LiBC (P63/mmc): theory against experiment

Static dielectric constant. Calculations give 15.1 with r²SCAN, 17.18 with PBEsol and 17.1 with PBE. In the lab it is 15 (Lorentz-oscillator fit of infrared reflectivity).

Lattice constant a. Calculations give 2.74 Å with r²SCAN, 2.74 Å with PBEsol and 2.749 Å with PBE. Measurements give 2.751 Å (hexagonal layered, ordered B-C layers, 300 K, x-ray powder diffraction).

Highest zone-center phonon (calculated without LO-TO splitting). Calculations give 1183 cm⁻¹ with r²SCAN, 1181 cm⁻¹ with PBEsol, 1060 cm⁻¹ with PET-MAD-S 1.6 (machine-learned potential) and 1165 cm⁻¹ with PBE. In the lab it is 1180 cm⁻¹ (hexagonal, ordered B-C layers, infrared reflectivity) and 1174 cm⁻¹ (hexagonal layered, powder, 300 K, infrared reflectivity with oscillator fit).